Calculated properties

- Nb<sub>3</sub>Mo<sub>3</sub>Si<sub>2</sub> in R32: r2SCAN+D3(BJ) mean density of states in a window of roughly ±0.4 eV centred on E<sub>F</sub> 0.408 states/eV per atom
- tetragonal yttrium disilicide: r²SCAN average volume per atom 19 Å³/atom [experimental value: YSi2 (P6/mmm): volume 17.53 Å³/atom (diffraction)]
- La<sub>3</sub>Pd<sub>4</sub>Ge<sub>4</sub> in C2/m, point defect As<sub>Ge</sub> (5-fold site), sublattice concentration 1/12: PBEsol substitutional energy -0.3 eV
- CuF<sub>3</sub> (copper(III) fluoride) in C2/m: SevenNet-0+D3(BJ) (machine-learned potential) average volume per atom 13 Å³/atom
- spinel nickel germanate, point defect Bi<sub>Ni</sub>, sublattice concentration 1/8: r2SCAN+rVV10 net μ<sub>spin</sub> per cell 13.01 μ_B, maximum site-projected spin moment 1.657 μ_B
- Hf<sub>5</sub>Pd<sub>3</sub>(110) slab in P4/mmm, 6.9 Å thick layer: HSE06 E<sub>vac</sub> − E<sub>F</sub> 3.8 eV
- AuAg<sub>4</sub>In(100) slab in C2/m, 13.0 Å thick layer: PBEsol surface energy per unit area 1.1 J m-2
- Ti3Al7 in C2/m, (110) surface, 11.2 Å film: r2SCAN+rVV10 (remark: doubtful: it includes the strain energy of another functional's geometry) surface energy per unit area 2.0 J m-2
- A15 V<sub>3</sub>Au, point defect Lu<sub>Au</sub>, 12.5% Lu doping: r²SCAN cell length a 4.864 angstrom, doped-site bond distance d<sub>avg</sub>, averaged over the 12 nearest neighbours 2.778 angstrom, relative change in volume per atom 1.459 %
- Pd2In in Pnma, (100) surface, 5.6 Å film: PBEsol (remark: doubtful) mean density of states in a window of roughly ±0.2 eV centred on E<sub>F</sub> 0.576 states/eV per atom
- CsClF<sub>6</sub> in R-3m: SG4 (remark: doubtful) effective mass of electrons 2.49 m_0
- GeSiS<sub>3</sub> in P2<sub>1</sub>/c, free-standing 2D crystal, thickness of 2 layers: HSE06 electron affinity χ 3.3 eV